DFT results

| crystal | symmetry | system | theory | remark | result | measured |
|---|---|---|---|---|---|---|
| SnTe | Pnma | - | HISS+SOC | - | theoretical VBM–CBM gap 0.50 eV | SnTe (rock salt, Fm-3m): band gap = 0.18 eV |
| La2Zn2PSbO2 | P4mm | +3% uniaxial strain along [100], other dimensions held | DFT-r2SCAN | - | ΔE vs. the undeformed cell 8.537 meV atom⁻¹; axial stress under uniaxial loading (tensile positive) 4.441 GPa | - |
| Ir$_2$CuZn$_5$ | I4/mmm, No. 139 | - | MACE-MPA-0 (machine-learned potential) | - | lowest optical phonon frequency at Γ (imaginary shown as negative) 55.50 1/cm | - |
| Mo$_2$Si | I4/mcm, No. 140 | - | DFT-PBEsol | - | c-axis resistivity–mean free path product 5.893 10⁻¹⁶ Ω m² | - |
| Ni$_3$InSn$_2$ | P6/mmm, No. 191 | (0001) plane strained biaxially by -1.5% | DFT-HSE06 | - | V/N 16.6 Å^3/atom | - |
| Zn$_5$S$_4$Te | P3m1, No. 156 | under uniaxial strain of -3% in the [1$\bar{1}$00] direction | DFT-HSE06 | - | V/N 21.4 Å^3/atom | - |
| Te$_4$O$_4$Se$_3$S | Cm, No. 8 | - | rVV10 | - | E$_f$ -0.49 eV atom⁻¹ | - |
| LuTaAs$_2$ | P6$_3$/mmc, No. 194 | - | DFT-PBEsol | - | elastic constant C$_{33}$ 199.2 GPa; elastic constant C$_{44}$ 100.3 GPa; Poisson's ratio ν$_H$ in the Hill approximation 0.266; polycrystalline P-wave velocity 4.506 km/s; aggregate shear-wave velocity V$_S$ 2.544 km/s; Debye temperature from elastic constants 313.8 K | - |
| MoNiAl$_2$ | Fm$\bar{3}$m, No. 225 | - | DFT-HSE06 | without LO-TO splitting | top zone-centre optical mode 331 1/cm | - |
| Ga$_3$Al$_3$P$_2$As$_4$ | P3m1, No. 156 | - | PET-MAD-S 1.6 (machine-learned potential) | - | elastic constant C$_{44}$ 35.20 GPa; Poisson's ratio ν$_H$ in the Hill approximation 0.248; Vickers hardness (empirical model) 6.503 GPa; polycrystalline P-wave velocity 5.601 km/s; aggregate shear-wave velocity V$_S$ 3.244 km/s; Debye temperature from elastic constants 382.3 K | - |
| Pb5HgSe4Te2 | P-6m2 | - | DFT (LDA) | - | E$_f$ -0.23 eV atom⁻¹ | - |
| TiFe4S4 | I4/m | - | DFT-r2SCAN | doubtful | V/N 15.6 Å^3/atom | - |
| Ag$_2$PbTe$_3$ | Imm2, No. 44 | - | DFT-r2SCAN | - | V/N 34.6 Å^3/atom | - |
| MgTl$_2$Se$_4$ | P$\bar{4}$2m, No. 111 | - | MS2 | - | m$_e$* 0.10 m_e | - |
| In2Ga3PAs4 | R3m | - | DFT-r2SCAN | - | V/N 24.5 Å^3/atom | - |
| CH$_4$ | C2/c, No. 15 | - | CHGNet 0.3.0+D3(BJ) (machine-learned potential) | - | lowest optical phonon frequency at Γ (imaginary shown as negative) 79.53 1/cm | - |
| BaPd$_2$Al | Pmmn, No. 59 | - | r2SCAN+rVV10 | doubtful | density of electronic states g(E) within roughly 0.2 eV on either side of the Fermi level 0.378 states/eV per atom | - |
| BeMgSn$_2$P$_4$ | I$\bar{4}$2m, No. 121 | - | DFT-HSE06 | - | V/N 22.1 Å^3/atom | - |
| Ag$_2$UO$_4$ | I4/mmm, No. 139 | - | HISS+SOC | without LO-TO splitting | top zone-centre optical mode 804 1/cm | - |
| MgV$_4$GaC$_2$ | P$\bar{6}$m2, No. 187 | - | r2SCAN+SOC | - | theoretical VBM–CBM gap 0.00 eV | - |
| Pb$_2$SnSSe$_2$ | P$\bar{3}$m1, No. 164 | (10$\bar{1}$0) plane strained biaxially by -2% | DFT-PBEsol | - | ΔE vs. the undeformed cell 5.976 meV atom⁻¹; average in-plane stress (tensile positive) -1.818 GPa | - |
| HfZrGe$_2$O$_8$ | I$\bar{4}$m2, No. 119 | - | DFT-PBEsol | - | average ε$_∞$ 4.446; polarization-averaged long-wavelength refractive index 2.108; birefringence Δn (n$_e$ − n$_o$) 0.118 | - |
| Ca4Fe | Pm-3m | on the lattice of Ca4Pt | DFT (LDA) | - | net magnetization 0.33 μB per atom | - |
| ZrTi$_2$Pd | P4/mmm, No. 123 | - | DFT-PBEsol | - | elastic constant C$_{13}$ 104.2 GPa; elastic constant C$_{33}$ 157.5 GPa; elastic constant C$_{44}$ 80.20 GPa; directionally averaged bare plasma frequency 3.941 eV; in-plane Drude plasma frequency 4.356 eV; intraband plasma energy for polarisation parallel to the c axis 2.941 eV | - |